Compound; Space group; Functional; Calculated band gap Eg [eV]; observed
tetragonal Cl₃OTa; P4₂/mnm, No. 136; r2SCAN+rVV10; 3.40; -
monoclinic cesium strontium iodide CsSr₂I₅; P2₁/c, No. 14; HSE; 4.72; -
tetragonal Ba₄Bi₂O₁₂SbY; P4/mmm, No. 123; HSE; 1.74; -
monoclinic Cs₂Se₄SiSr; P2₁/c, No. 14; HSE; 3.66; -
KSbSeS; Cc; HSE; 1.92; -
zinc-blende BeS; F-43m; HSE; 4.09; band gap = 5.5 eV
orthorhombic AsSSi; Pnma, No. 62; HSE; 1.42; -
CsHf6O2(CN2)3F15; Cm; r2SCANh; 4.69; -
cubic Ba₃O₁₂Sc₂SrTa₂; Pn3̄m, No. 224; an optimally tuned hybrid with spin-orbit coupling; 5.23; -
delafossite CuGaO₂; -; r2SCAN+U; 1.61; band gap = 2.55 eV (powder, optical absorption)
tetragonal Cd₃O₈Sb₂; I4₁/a, No. 88; HSE; 2.26; -
tetragonal Be₂₄Mg₆S₅Se₂₅; P4̄m2, No. 115; HSE; 3.06; -
trigonal potassium palladium selenide KPd₂Se₃; P3̄m1, No. 164; HSE; 1.21; -
orthorhombic magnesium zinc arsenide MgZnAs₂; Pca2₁, No. 29; G0W0 with spin-orbit coupling; 1.11; -
monoclinic B₂O₂₃Si₈Zn₄; C2, No. 5; r²SCAN; 4.48; -
GeSe; Pbam; HSE; 0.71; GeSe (Pnma): band gap = 1.0 eV (single crystal, optical absorption)